DFT results

[HSE] zinc-blende magnesium telluride: calculated direct band gap = 3.27 eV, calculated band gap in the presence of spin-orbit coupling = 2.99 eV; vs experimental value: band gap 3.6 eV, band gap 3.5 eV (quoted in the Experimental column of Table 1)
[DD-RSH-CAM with spin-orbit coupling] GaB15Se16 (space group Cm): calculated bandgap = 2.88 eV
[r²SCAN] Sc9Mg3O2 (space group P-3m1, No. 164): bulk elastic modulus = 73 GPa
[r²SCAN+rVV10] Tl2Hg3Se4 (space group C2/c, No. 15): calculated bandgap = 1.37 eV; vs experimental value: optical gap 1.57 eV (at an unstated temperature)
[r²SCAN+rVV10] GdHCl2 (space group P6_3/mmc, No. 194): E_form = -2.08 eV/atom
[r²SCAN] γ-YPS(011) surface: surface energy per unit area = 1.29 J/m2
[r²SCAN] CaCrF4 (space group I4/mcm, No. 140): volume = 12.9 Å³ per atom
[r²SCAN] ZrIrSn (space group P-62m, No. 189): bulk elastic modulus = 172 GPa
[HSE] AgInSe2 (AISe) (space group R-3m, No. 166): calculated bandgap = 0.14 eV; vs experimental value: AgInSe2 (chalcopyrite, I-42d): band gap 1.24 eV
[r²SCAN+rVV10] ZnBeO2 (space group Pna2_1, No. 33): E_form = -2.32 eV/atom
[r²SCAN] Ag3SnTe4(100) surface (space group I-42m, No. 121) (remark: perhaps lowered by a distortion): surface energy per unit area = 0.28 J/m2
[r²SCAN] FePd7 (space group I4/mmm), (114) surface: r²SCAN adsorption energy E_ads of molecularly adsorbed CH4 = -0.11 eV